Simulation summary

Compound  Space group  System  Method  Result  observed
SrAl2ZrO6  I-42m  -  r²SCAN  calculated density 5.384 g cm⁻³; ⟨dNN⟩ 1.979 Å; length of lattice vector a 5.202 Å; c 7.494 Å; average distance from the Sr site to its 12 nearest neighbors 2.650 Å  -
Hf4N4SO  Cm  -  PBE  calculated density 6.572 g cm⁻³; ⟨dNN⟩ 2.049 Å; length of lattice vector a 6.240 Å; unit-cell edge length b 11.54 Å; c 5.745 Å; conventional-cell β 91.24 degrees  -
Heusler TiFe2Sn  Fm-3m  under biaxial strain of -1.5% in the (001) plane  PBEsol  calculated density 8.902 g cm⁻³; ⟨dNN⟩ 2.564 Å; distance from tin to the closest atom in its first coordination shell 2.564 Å; longest Sn bond length in the first coordination shell 2.564 Å; strain component in the direction normal to (001) 1.153 %  -
Li8SnO6  P6_3cm  -  LDA  calculated density 3.200 g cm⁻³; ⟨dNN⟩ 1.909 Å; length of lattice vector a 5.534 Å; c 10.57 Å; average distance from the Sn site to its 4 nearest neighbors 1.947 Å  -
Na2Li2OS  R3m  -  PBEsol  calculated density 1.953 g cm⁻³; ⟨dNN⟩ 2.274 Å; length of lattice vector a 4.102 Å; c 18.88 Å; average distance from the S site to its 8 nearest neighbors 2.579 Å  -
TaSi  Cmmm  -  PBE  calculated density 10.96 g cm⁻³; ⟨dNN⟩ 2.597 Å; length of lattice vector a 3.566 Å; unit-cell edge length b 4.700 Å; c 3.777 Å; average distance from the Ta site to its 12 nearest neighbors 2.854 Å  -
CsLaTi2S6  P-6m2  -  PBEsol  calculated density 4.398 g cm⁻³; ⟨dNN⟩ 2.579 Å; length of lattice vector a 6.568 Å; c 5.659 Å; average distance from the S site to its 2 nearest neighbors 2.405 Å  -
BaSrNiAsO6  P4/nmm  -  PBEsol  calculated density 6.538 g cm⁻³; ⟨dNN⟩ 2.055 Å; length of lattice vector a 5.472 Å; c 7.712 Å  -
IrPt  R-3m  -  r²SCAN  calculated density 21.74 g cm⁻³; ⟨dNN⟩ 2.744 Å; length of lattice vector a 2.767 Å; c 13.38 Å; shortest interatomic distance involving Pt 2.744 Å  -
SnSrHf2O6  Amm2  -  PBE  calculated density 7.535 g cm⁻³; ⟨dNN⟩ 2.116 Å; length of lattice vector a 8.280 Å; unit-cell edge length b 5.863 Å; c 5.986 Å; average distance from the Sn site to its 12 nearest neighbors 2.971 Å  -
Pb3Si5  P3m1  -  PBEsol  calculated density 6.107 g cm⁻³; ⟨dNN⟩ 2.475 Å; length of lattice vector a 3.780 Å; c 16.75 Å; d_avg (Si site to first-shell neighbours) 2.380 Å  -
half-Heusler YPdBi  F-43m  -  PBEsol  calculated density 9.215 g cm⁻³; ⟨dNN⟩ 2.871 Å; length of lattice vector a 6.630 Å; average distance from the Pd site to its 8 nearest neighbors 2.871 Å  a = 6.638 Å (half-Heusler C1b, powder XRD)
TeMoO6  P2_1/m  -  PBEsol  calculated density 4.850 g cm⁻³; ⟨dNN⟩ 1.853 Å; length of lattice vector a 3.845 Å; unit-cell edge length b 5.336 Å; c 10.66 Å; conventional-cell β 90.11 degrees  -
PbTiO2Se  Pmm2  -  PBEsol  calculated density 6.945 g cm⁻³; ⟨dNN⟩ 2.151 Å; length of lattice vector a 3.696 Å; unit-cell edge length b 5.046 Å; c 4.692 Å; average distance from the Se site to its 2 nearest neighbors 2.569 Å  -
MnRuPt2Ni4  Pmm2  -  PBE  calculated density 12.54 g cm⁻³; ⟨dNN⟩ 2.579 Å; length of lattice vector a 3.714 Å; unit-cell edge length b 3.729 Å; c 7.469 Å; average distance from the Ru site to its 12 nearest neighbors 2.602 Å  -
Re4S5Se3  P3m1  -  PBE+D3(BJ)  calculated density 8.931 g cm⁻³; ⟨dNN⟩ 2.424 Å; length of lattice vector a 3.155 Å; c 24.62 Å; average distance from the Re site to its 6 nearest neighbors 2.452 Å  -
Zr2GeSiO8  I-4  -  PBEsol  calculated density 5.654 g cm⁻³; ⟨dNN⟩ 1.786 Å; length of lattice vector a 4.797 Å; c 10.49 Å; average distance from the Zr site to its 8 nearest neighbors 2.197 Å  -
PbF2  Fm-3m  -2.4% biaxial strain in the (001) plane  PBE  calculated density 7.762 g cm⁻³; ⟨dNN⟩ 2.574 Å; distance from lead to the closest atom in its first coordination shell 2.574 Å; longest Pb bond length in the first coordination shell 2.574 Å; strain component in the direction normal to (001) 2.357 %  unstrained PbF2 (cubic, fluorite type (C1), Fm-3m): density = 7658 kg/m³
Sr2ZrNbO6  P4/mmm  -  PBEsol  calculated density 5.581 g cm⁻³; ⟨dNN⟩ 2.193 Å; length of lattice vector a 4.074 Å; c 8.165 Å; average distance from the Nb site to its 6 nearest neighbors 2.024 Å  -
Cd3Be3S5Se  Cm  -  PBEsol  calculated density 4.249 g cm⁻³; ⟨dNN⟩ 2.213 Å; length of lattice vector a 19.00 Å; unit-cell edge length b 3.764 Å; c 6.643 Å; conventional-cell β 96.69 degrees  -
YBiV2O8  I-4  -  PBEsol  calculated density 6.028 g cm⁻³; ⟨dNN⟩ 1.836 Å; length of lattice vector a 5.061 Å; c 11.35 Å; average distance from the Bi site to its 8 nearest neighbors 2.427 Å  -
AuCu7O4  P2/m  -  r²SCAN  calculated density 7.271 g cm⁻³; ⟨dNN⟩ 1.862 Å; length of lattice vector a 4.301 Å; unit-cell edge length b 5.979 Å; c 6.272 Å; conventional-cell β 91.92 degrees  -
TlIn  R-3m  -  PBEsol  calculated density 9.933 g cm⁻³; ⟨dNN⟩ 3.353 Å; length of lattice vector a 3.356 Å; c 16.42 Å; average distance from the Tl site to its 6 nearest neighbors 3.353 Å  -
Na2YTe2F  Cmmm  -  PBEsol  calculated density 4.068 g cm⁻³; ⟨dNN⟩ 2.708 Å; length of lattice vector a 8.279 Å; unit-cell edge length b 9.056 Å; c 4.455 Å; average distance from the Te site to its 6 nearest neighbors 3.084 Å  -
Ni6PSn2  P-62m  -  PBE  calculated density 8.482 g cm⁻³; ⟨dNN⟩ 2.343 Å; length of lattice vector a 6.518 Å; c 3.301 Å; average distance from the P site to its 9 nearest neighbors 2.274 Å  -
TaMoS2Se2  P3m1  -  PBE+D3(BJ)  calculated density 7.165 g cm⁻³; ⟨dNN⟩ 2.489 Å; length of lattice vector a 3.287 Å; c 24.71 Å; average distance from the Ta site to its 6 nearest neighbors 2.543 Å  -
MgZnIn4N4F4  F-43m  -  PBE  calculated density 5.434 g cm⁻³; ⟨dNN⟩ 2.081 Å; length of lattice vector a 9.407 Å; average distance from the In site to its 3 nearest neighbors 2.221 Å  -
In2Al2NAs3  R3m  -  PBEsol  calculated density 4.926 g cm⁻³; ⟨dNN⟩ 2.322 Å; length of lattice vector a 3.941 Å; c 39.27 Å; average distance from the N site to its 4 nearest neighbors 2.204 Å  -
Zr2CS2  I4/mmm  -  r2SCAN+rVV10  calculated density 4.122 g cm⁻³; ⟨dNN⟩ 2.400 Å; length of lattice vector a 4.396 Å; c 10.78 Å; average distance from the Zr site to its 2 nearest neighbors 2.198 Å  -
Sn2ZnS2Se  Imm2  -  PBEsol  calculated density 4.713 g cm⁻³; ⟨dNN⟩ 2.468 Å; length of lattice vector a 4.071 Å; unit-cell edge length b 11.42 Å; c 6.757 Å; average distance from the Sn site to its 4 nearest neighbors 2.765 Å  -
AlLuO3  P-3m1  -  PBEsol  calculated density 7.875 g cm⁻³; ⟨dNN⟩ 2.065 Å; length of lattice vector a 3.282 Å; c 11.30 Å; average distance from the Al site to its 7 nearest neighbors 2.127 Å  AlLuO3 (perovskite, Pnma): density = 8.3 g/cm³ (single crystal, Ce-activated)
LiBiNb2O6  P4/mmm  -  PBE  calculated density 6.324 g cm⁻³; ⟨dNN⟩ 2.166 Å; length of lattice vector a 4.009 Å; c 8.134 Å; average distance from the Nb site to its 6 nearest neighbors 2.014 Å  -